Computed values

MoPt2Cu (P4/mmm) | PET-OMat-S (machine-learned potential) | lowest q = 0 optical phonon frequency ν$_{opt}$ (minus sign if imaginary) 91.77 cm^-1
Sc$_2$Nb$_3$C$_4$ (C2/m) | HSE06 hybrid DFT | D(E) averaged from about 0.4 eV below to about 0.4 eV above E$_F$ 0.262 states/eV per atom
CuAl2O4 (Fd-3m), B substituting for Al, 1 in 16 | r2SCAN meta-GGA (remark: doubtful: the result may have an error that comes from the set-up or the analysis) | average distance from the dopant site to its 6 nearest neighbors 1.864 Å
WNiSi (Pnma) | SevenNet-l3i5 (machine-learned potential) | ΔH$_f$ -0.41 eV/atom
Cs$_2$MnCl$_4$ (C2/m), neutral Mn self-interstitial, simulation box of 28 atoms | DFT (PBEsol) (remark: doubtful: the moment doesn't fit the electron count, so bands are partly filled on this k-mesh) | total spin magnetic moment of the cell 3.392 μB | largest local magnetic moment (spin contribution) 4.301 μB
Pd$_3$Ag$_8$(100) surface (C2/m), 8.6-Å-thick slab | r2SCAN meta-GGA | electron work function 4.32 eV
SrCuMnTe$_3$(010) surface (P2$_1$/m), 4.1-Å-thick slab | r²SCAN+rVV10 | electron affinity χ 4.96 eV
Ca2Rh2SiGeN2 (P21/m) | r2SCAN meta-GGA | unit cell dimension a 7.785 Å | unit cell dimension b 3.893 Å | c 8.482 Å | volumetric mass density 5.357 g/cc | average nearest-neighbor distance 2.032 Å | β (conventional cell) 90.05 deg
Y5CuGa4 (P4/mmm), (101) surface, 13.7 Å film | DFT (PBEsol) | surface energy σ 1.39 J m⁻²
Ti2TaNbC4 (Pmmm), P substituting for C (next to 2 Ta and 4 Ti), 1 in 16 | r2SCAN meta-GGA | energy of substitution 1.36 eV
LaY4Ag (P4/mmm), Cd substituting for Ag, 1 in 4 | DFT-LDA (remark: doubtful: it includes the strain energy of another functional's geometry) | energy of substitution -0.05 eV
SnZnSSe (P3m1), two-dimensional (2D) nanosheet, layer count 2 | DFT-LDA | m$_h$* (harmonic average over directions) 1.672 m_e
VOBr$_2$ (Immm), two-dimensional (2D) nanosheet, layer count 2 | TM | electron affinity χ 6.12 eV
LiNbTe2 (P63/mmc), V substituting for Nb, 1 in 8 | SevenNet-l3i5 (machine-learned potential) | energy of substitution 0.56 eV
AgHg$_2$BSe$_4$ (I$\bar{4}$), Sb on the Hg site (site 1 of 2), 1 out of 8 | MACE-MPA-0 (machine-learned potential) | energy of substitution 0.67 eV
Ba$_2$NiCu (R3m), neutral Cu antisite on the Ni site, simulation box of 28 atoms | r2SCAN meta-GGA | average outward displacement of the defect's nearest neighbors 0.038 Å | maximum atomic displacement in the host lattice 0.054 Å
CaFAt (P4/nmm), two-dimensional (2D) nanosheet, layer count 2 | HSE06+D3 | ionization energy 6.31 eV
LiPdH(110) surface (P4/mmm), 21.4-Å-thick slab | WC (remark: doubtful: it includes the strain energy of another functional's geometry) | surface energy σ 1.09 J m⁻²
PtZn$_3$ (Pmmn) | HSE06 hybrid DFT | D(E) averaged from about 0.4 eV below to about 0.4 eV above E$_F$ 0.227 states/eV per atom
In$_2$Cu$_2$Sn (C2/c) | DFT (PBEsol) | min. internuclear distance 2.505 Å
Mg$_4$PdPtH$_8$ (Cmmm) | DFT-LDA (remark: doubtful: it includes the strain energy of another functional's geometry) | mixing energy relative to Mg$_2$PdH$_4$ and Mg$_2$PtH$_4$ in the I4/mmm structure -0.608 meV/atom
GaAlPAs (P3m1), Te on the P site, 1 out of 9 | DFT (PBEsol) (remark: doubtful) | energy of substitution 1.19 eV
wurtzite CdTe (P63mc), Mn substituting for Cd, 1 in 18 | HSE06 hybrid DFT | calculated maximum bandgap in the neighbourhood of the Fermi energy 1.619 eV | calculated occupied-unoccupied gap 1.619 eV | total spin magnetic moment of the cell 5 μB | largest local magnetic moment (spin contribution) 4.608 μB [measured: CdTe (P63mc): band gap 1.47 eV (film, UV-Vis absorption)]
VMoFe2 (P4/mmm), (110) surface, 5.8 Å film | DFT (PBEsol) (remark: doubtful) | average nearest-neighbor distance 2.408 Å | slab thickness between the outermost nuclei 4.178 Å | min. internuclear distance 2.324 Å